Calculated properties

crystal & symmetry & system & method & IP [eV] & measured \\
\hline
In4Sn3O12(01-1) surface & P1, No. 1 & 2 O termination above O, O and O, from the bulk band edges & HSE06 hybrid DFT & 8.05 & - \\
Zr3SnO8(211) surface & P-43m, No. 215 & O (out of ZrSnO2) termination above O, half a layer of O and 2 Zr, from the bulk band edges & HSE06 hybrid DFT & 8.66 & - \\
strontium titanium oxide(11-1) surface & P21/m, No. 11 & O termination above 2 O, from the bulk band edges & HSE06 hybrid DFT & 7.16 & SrTiO3 (cubic perovskite, Pm-3m): ionisation energy = 7.5 eV ((001) face, photoelectron spectroscopy) \\
Na3GaS3(100) surface & P21/c, No. 14 & S termination above Na, from the bulk band edges & HSE06 hybrid DFT & 5.86 & - \\
Ca3AsBr3 & Pm-3m & (100) surface, ending in CaBr2 over Ca2AsBr, from the bulk band edges & HSE06 hybrid DFT & 4.47 & - \\
WSi2O6(110) surface & C2/c, No. 15 & O termination above WO, from the bulk band edges & r2SCAN+U & 5.44 & - \\
La5Si3N9 & Cmce & (111) surface, ending in N over N (out of SiN), Si, half a plane of N, Si (out of SiN), LaN, N, N and La, from the bulk band edges & HSE06 hybrid DFT & 4.40 & - \\
Hg2ZnTe3(010) surface & Cc, No. 9 & Te termination above HgZnTe, from the bulk band edges & r2SCAN+rVV10 & 5.09 & - \\
RuSbTe(010) surface & P21, No. 4 & Sb termination above Ru, from the bulk band edges & HSE06 hybrid DFT & 5.44 & - \\
ordered CdTe0.875Se0.125(100) surface & F-43m, No. 216 & half a layer of Cd termination above Te3Se, from the bulk band edges & r2SCAN+rVV10 & 5.34 & - \\
zinc-blende beryllium telluride(100) surface & - & half a layer of Be termination above Te, from the bulk band edges & HSE06 hybrid DFT & 5.43 & - \\
chalcopyrite magnesium germanium diarsenide(101) surface & - & half a layer of As termination above Mg, from the bulk band edges & HSE06 hybrid DFT & 4.80 & - \\